Simulation summary

PtNiSi2 (Pmc21), neutral silicon on the nickel site, 32-atom cell by r2SCAN -> mean density of states in a window of roughly ±0.4 eV centred on EF 0.283 states/eV per atom
PbSb2O6-type SrSb2O6 by HSE06@PBE -> calculated width of the largest electronic gap close to EF 4.377 eV, calculated energy gap between occupied and unoccupied states 4.377 eV; vs measured: band gap 5.0 eV (powder, optical)